Simulation summary

PBEsol+SOC gives Cr<sub>2</sub>YSi<sub>2</sub> (#139) ((001) in-plane biaxial strain of -2%) a N(E) within ~0.2 eV of E<sub>F</sub> of 0.465 states/eV per atom, a max. atomic spin moment m<sub>s</sub> of 1.679 μ_B and a largest orbital moment magnitude on any atom of 0.008 μ_B.
MACE-MPA-0 (machine-learned potential) gives ZrHf<sub>5</sub>Se<sub>3</sub> (#146) a G<sub>Hill</sub> of 64.99 GPa, an isotropic Young's modulus in the Voigt–Reuss–Hill (VRH) scheme of 166.0 GPa, a C<sub>11</sub> of 224.2 GPa, a C<sub>12</sub> of 89.73 GPa, a C<sub>13</sub> of 71.46 GPa and a C<sub>33</sub> of 206.5 GPa.
DFT (r2SCAN) predicts that Co3Pt2Ni (P3m1) has a net spin moment of 1.23 μ_B/atom.
DFT (r2SCAN) predicts that Cd<sub>5</sub>Mg<sub>2</sub>S<sub>5</sub>Se<sub>2</sub> (#160) has an average volume per atom of 20.3 Å3/atom.
DFT (r2SCAN) predicts that ordered PbCdS<sub>1.5</sub>Te<sub>0.5</sub> (#99) has a calculated minimum direct energy gap of 0.966 eV.
DFT (PBEsol) predicts that rhombohedral TaBiBa<sub>2</sub>O<sub>6</sub> has an average volume per atom of 15.5 Å3/atom.
DFT (LDA) gives IrZnF<sub>6</sub> (#148) a N(E) within ~0.2 eV of E<sub>F</sub> of 0.850 states/eV per atom and a spin polarisation in the vicinity of the Fermi level of -79.20 %.
GW (G0W0 from r²SCAN) gives InScO<sub>3</sub> (#31) (constrained to the YScO<sub>3</sub> lattice) a calculated energy band gap of 3.29 eV.
MACE-MPA-0 (machine-learned potential) predicts that MnCuSrGe<sub>2</sub> (#119) (+1% axial strain in the [001] direction) has a strain energy E<sub>s</sub> of 0.364 meV per atom and a σ<sub>uniaxial</sub> (tensile > 0) of 0.595 GPa.
DFT (PBEsol) gives YCa<sub>3</sub> (#65) (under 8 GPa pressure) a N(E) within ~0.2 eV of E<sub>F</sub> of 1.339 states/eV per atom and an average band velocity magnitude at E<sub>F</sub> of 1.763 10⁵ m/s.
DFT (PBEsol) predicts that Pd<sub>9</sub>Fe<sub>7</sub> (#139) (remark: not the ground state) has a N(E) within ~0.4 eV of E<sub>F</sub> of 1.503 states/eV per atom, a spin polarisation in the vicinity of the Fermi level of -13.00 % and a max. atomic spin moment m<sub>s</sub> of 2.969 μ_B.
mTASK gives LuCo2Ni (P4/mmm) a N(E) within ~0.2 eV of E<sub>F</sub> of 0.564 states/eV per atom, an average band velocity magnitude at E<sub>F</sub> of 3.414 10⁵ m/s, a spin polarisation in the vicinity of the Fermi level of -83.45 % and a max. atomic spin moment m<sub>s</sub> of 1.663 μ_B.
r²SCAN+D3(BJ) predicts that CTe2 (Cmce) (at 0.5 GPa) has a calculated minimum direct energy gap of 0.821 eV.
DFT (LDA) gives GaPt<sub>2</sub>Mg<sub>4</sub>Ge (#187) an optical reflectance for 589 nm light of 55.61 %, a n(589 nm) of 2.788, a 589 nm extinction coefficient of 3.283, a n(193 nm) of 1.452 and a 193 nm extinction coefficient of 1.861.
DFT (r2SCAN) predicts that anti-ThCr2Si2-type BiGd<sub>2</sub>O<sub>2</sub> ((001) in-plane biaxial strain of -2%) has a N(E) within ~0.2 eV of E<sub>F</sub> of 0.121 states/eV per atom, a spin polarisation in the vicinity of the Fermi level of -3.38 %, a max. atomic spin moment m<sub>s</sub> of 6.907 μ_B, a strain energy E<sub>s</sub> of 9.696 meV per atom and a half-trace of the in-plane stress tensor (compression negative) of -3.854 GPa.
DFT (PBEsol) predicts that VTiGe<sub>2</sub> (#25) (+3% biaxial strain parallel to (100), zero out-of-plane strain) has a N(E) within ~0.2 eV of E<sub>F</sub> of 0.666 states/eV per atom, an average band velocity magnitude at E<sub>F</sub> of 3.956 10⁵ m/s, a strain energy E<sub>s</sub> of 26.49 meV per atom and a half-trace of the in-plane stress tensor (compression negative) of 9.181 GPa.
DFT (PBEsol) predicts that AgSmO<sub>3</sub> (#221) has a ΔH<sub>f</sub> of -1.37 eV atom⁻¹.
DFT (r2SCAN) gives CoScC (#131) (FM spin arrangement) a N(E) within ~0.4 eV of E<sub>F</sub> of 0.460 states/eV per atom and a spin polarisation in the vicinity of the Fermi level of -10.62 %.
DFT (r2SCAN) gives GaB2NP2 (P3m1) (on the lattice of GaB2NAs2) a mean nearest-neighbour distance of 1.887 Å and a d<sub>avg</sub> (P site to first-shell neighbours) of 2.043 Å.
DFT (r2SCAN) gives Nb<sub>2</sub>ScO<sub>6</sub> (#4) (uniaxially strained by +2% along [100], zero transverse strain) a calculated energy band gap of 0.00 eV.
hybrid DFT (HSE06) predicts that In<sub>2</sub>S<sub>3</sub> (#167) has a lattice parameter a of 6.586 Å, a cell parameter along the c axis of 17.66 Å, a mass density of 4.892 g cm⁻³, a mean nearest-neighbour distance of 2.559 Å, a shortest bond length from S to its first coordination sphere of 2.559 Å and a longest S bond length in the first coordination shell of 2.706 Å. In experiments on In2S3 (R-3c), a = 6.561, c = 17.57 Å (diffraction). In experiments on In2S3 (β, I41/amd), the density is 4.613 g/cm³ (single crystal).
DFT (PBEsol) predicts that TiTaN (#129) has a calculated energy band gap of 0.00 eV.
DFT (r2SCAN) predicts that W4BC (P2/c) (-0.75% biaxial strain in the (100) plane) has a lattice parameter a of 4.755 Å, a cell length b of 6.077 Å, a cell parameter along the c axis of 5.255 Å, a mass density of 16.58 g cm⁻³, a mean nearest-neighbour distance of 2.117 Å and a shortest bond length from W to its first coordination sphere of 2.100 Å.
OFR2 gives Mo<sub>3</sub>NbSe<sub>7</sub>Te (#156) a N(E) within ~0.4 eV of E<sub>F</sub> of 0.264 states/eV per atom.